Calculated properties

compound	space group	system	method	result	experiment
fluorite CaF2	-	under biaxial strain of -1.5% in the (110) plane	r²SCAN	atomic volume 13.2 Å3/atom	unstrained CaF2 (Fm-3m): volume 13.58 Å³/atom (diffraction)
TaCsAs2O8	#12	under biaxial strain of +0.5% in the (010) plane	LC-ωPBE	calculated band-gap energy 10.83 eV	-
Co4WNb5	#123	uniaxial strain ∥ [001]: +1.5%, transverse dimensions constant	optB86b-vdW	N(E) within ~0.2 eV of E_F 1.192 states/eV per atom	-
GaNiLa2O6	#12	AFM, alternating (110) planes	r²SCAN	total magnetic moment per atom 0.00 μ_B/atom	-
kyanite (Al2SiO5)	-	uniaxial strain ε = +3% along [010]	TM	calculated band-gap energy 5.70 eV	unstrained Al2SiO5 (kyanite, P-1): band gap 9.4 eV (300 K, normal-incidence specular reflectance)
CaAg2S2	P-3m1	at 5 GPa	GGA-PBEsol	atomic volume 18.7 Å3/atom	-
SrTaNO2	Pmc21	+2% uniaxial strain along [010]	HSE	calculated E_g^dir 2.456 eV; median of the optical transition energies 8.157 eV; strain energy per atom 3.714 meV atom⁻¹; applied uniaxial stress (σ > 0 for tension) 4.494 GPa	unstrained SrTaNO2 (alloy, I4/mcm): band gap 2.11 eV
YOI	P4/nmm	-	r2SCAN-L	calculated E_g^dir 4.014 eV	-
AsOF	#4	-	SevenNet-0+D3(BJ) (machine-learned potential)	atomic volume 16.9 Å3/atom	-
AuPd5Sb	#123	-	PET-MAD-S 1.6 (machine-learned potential)	polycrystalline shear modulus in the Voigt-Reuss-Hill approximation 45.89 GPa; Hill-averaged Young's modulus 124.5 GPa; stiffness matrix element C11 185.2 GPa; stiffness matrix element C12 113.1 GPa; stiffness matrix element C13 128.6 GPa; stiffness matrix element C33 192.4 GPa	-
RuHf3Sr4O12	#123	-	HSE	total magnetic moment per atom 0.11 μ_B/atom	-
GeSnPAs	I212121	-	GGA-PBEsol	atomic volume 22.9 Å3/atom	-